Calculated properties

protonated trititanate (space group C2/m), after r2SCAN+rVV10 structural relaxation | G0W0 and the Bethe-Salpeter equation, for the lowest exciton, which may be dark or indirect | calculated optical gap 3.91 eV [experimental value: Ti3O5(OH)2 (layered trititanate, C2/m): band gap = 3.65 eV (nanostructure, UV-vis diffuse reflectance)]
monoclinic nickel diphosphide, r²SCAN-relaxed geometry | G0W0 and the Wannier-Mott model, for the lowest exciton, which may be dark or indirect (remark: with the binding by the Wannier–Mott model) | calculated optical gap 0.60 eV [experimental value: optical gap = 0.73 eV (300 K, direct)]
Sr4V2O4(Se2O5)(SeO3)4 (space group Fdd2), r²SCAN-relaxed geometry | G0W0 and the Bethe-Salpeter equation, for the lowest exciton, which may be dark or indirect | calculated optical gap 2.97 eV [experimental value: band gap = 2.66 eV (powder, UV-vis diffuse reflectance)]
CsTmCdTe3 (space group Cmcm), after r2SCAN+rVV10 structural relaxation | G0W0 and the Wannier-Mott model, for the lowest exciton, which may be dark or indirect (remark: with the binding by the Wannier–Mott model; 4f levels left out) | calculated optical gap 2.77 eV [experimental value: band gap = 2.01 eV (orthorhombic)]